La2Zn5Sn (Cmcm): theory against experiment

Volume: calculated: r2SCAN 21.59 Å³/atom; r²SCAN+rVV10 21.26 Å³/atom | experiment: 21.76 Å³/atom (200 K, diffraction)